{"compound": "(100) Ni2La3Ge2 surface", "space_group": "#71", "system": "8.5 Å thick layer", "method": "HISS", "calculated energy gap [eV]": 0.0}
{"compound": "AlRu6Ti5", "space_group": "#71", "method": "r2SCAN", "length of lattice vector a [Å]": 4.313, "unit cell dimension b [Å]": 6.112, "cell length c [Å]": 12.95, "calculated density [g/cm³]": 8.491, "average nearest-neighbour interatomic distance [Å]": 2.619, "smallest interatomic separation [Å]": 2.600}
{"compound": "RhAgCo6Ir4", "space_group": "#42", "method": "PBEsol", "remark": "doubtful", "magnetization M [Bohr magnetons per atom]": 0.8}
{"compound": "Zr2Hf2S3Se5", "space_group": "#1", "system": "point defect As(Se) (site 4 of 5), 1 in every 10 substituted", "method": "HSE06+D3(BJ)", "remark": "doubtful: it includes the strain energy of another functional's geometry", "ΔE_sub [eV]": 2.4}
{"compound": "TaRbSBr4", "space_group": "#5", "system": "point defect Rb(i)⁰, 28-atom supercell, elemental reference states", "method": "HSE06+D3(BJ)", "remark": "doubtful: it includes the strain energy of another functional's geometry", "ΔEf [eV]": -1.1}
{"compound": "Heusler ScCu2Ga", "space_group": "Fm-3m", "method": "HSE06", "calculated energy gap [eV]": 0.0}
{"compound": "Cu4Sr2GeP3", "space_group": "#115", "system": "point defect Va(Sr)⁰, 40-atom supercell, elemental reference states", "method": "PET-OMat-S (machine-learned potential)", "ΔEf [eV]": 3.3}
{"compound": "(11-20) Al4PAsSb2 surface", "space_group": "#156", "system": "4.1 Å thick layer", "method": "r2SCAN", "valence band maximum below the vacuum level [eV]": 5.7}
{"compound": "Al2Ag2Ba", "space_group": "#129", "system": "point defect Al(Ag)⁰ (5-fold site), 30-atom supercell, elemental reference states", "method": "PBEsol", "remark": "doubtful", "ΔEf [eV]": -0.2}
{"compound": "(100) Al4FeSc2Ge2 surface", "space_group": "#139", "system": "8.0 Å thick layer", "method": "PBEsol", "density of states within about 0.2 eV of the Fermi energy [states/eV per atom]": 0.576, "spin polarization ratio near the Fermi energy [%]": 10.77, "highest spin magnetic moment among all atomic sites [μ_B]": 0.911}
{"compound": "GaInAlTe3", "space_group": "#12", "method": "PET-OMat-S (machine-learned potential)", "bulk modulus B0 [GPa]": 34}
{"compound": "Zn4MoZr", "space_group": "#216", "system": "point defect Zr(Zn)⁰, 24-atom supercell, elemental reference states", "method": "SevenNet-l3i5 (machine-learned potential)", "ΔEf [eV]": 1.6}
{"compound": "(010) GaSc5N6 surface", "space_group": "#12", "system": "4.7 Å thick layer", "method": "HSE06", "calculated minimum direct band gap [eV]": 0.479}
{"compound": "Sc7Si2Te2", "space_group": "#44", "system": "point defect Ga(Si), 1 in every 6 substituted", "method": "r2SCAN", "length of lattice vector a [Å]": 4.011, "unit cell dimension b [Å]": 13.79, "cell length c [Å]": 8.847, "doped-site bond distance d_avg, averaged over the 9 nearest neighbours [Å]": 2.908, "volumetric strain based on volume per atom [%]": 0.423}
{"compound": "CuAgAuY3Mg3", "space_group": "#143", "system": "point defect Au(Y)⁰, 27-atom supercell, elemental reference states", "method": "r2SCAN", "ΔEf [eV]": 1.1}
{"compound": "Pd5Mn", "space_group": "#12", "method": "PBEsol", "remark": "not the ground state", "magnetization M [Bohr magnetons per atom]": 0.8}
{"compound": "K3CaHP2O8", "space_group": "C2/m", "system": "neutral He interstitial, 30-atom cell", "method": "HSE06", "displacement d_max of the most displaced host atom [Å]": 0.690}
{"compound": "AgAu2Pd5", "space_group": "#55", "system": "point defect Cd(Ag), 1 in every 4 substituted", "method": "r2SCAN", "ΔE_sub [eV]": -1.0}
{"compound": "Ge2Se3", "space_group": "#12", "method": "rev-vdW-DF2", "length of lattice vector a [Å]": 6.514, "unit cell dimension b [Å]": 3.757, "cell length c [Å]": 9.344, "calculated density [g/cm³]": 5.703, "average nearest-neighbour interatomic distance [Å]": 2.637, "average distance d_avg from Ge to the 6 nearest atoms [Å]": 2.693}
{"compound": "Pd4IrMg5", "space_group": "#123", "method": "r2SCAN", "ΔHf [eV per atom]": -0.7}
{"compound": "(101) t-HfO2 surface", "system": "5.8 Å thick layer", "method": "HISS+SOC", "calculated minimum direct band gap [eV]": 6.989, "experimental value": "bulk HfO2 (monoclinic, P21/c): smallest direct gap 5.61 eV (powder, 300 K, diffuse reflectance)"}
{"compound": "Al2Ag2STe3", "space_group": "#5", "method": "r2SCAN", "length of lattice vector a [Å]": 12.99, "unit cell dimension b [Å]": 6.283, "cell length c [Å]": 6.157}
{"compound": "(100) GaCoGe surface", "space_group": "#129", "system": "3.9 Å thick layer", "method": "LDA", "remark": "doubtful: it includes the strain energy of another functional's geometry", "surface energy γ [J/m^2]": 1.7}
{"compound": "(11-20) LaK3Br6 surface", "space_group": "#148", "system": "4.1 Å thick layer", "method": "HSE06", "surface energy γ [J/m^2]": 0.2}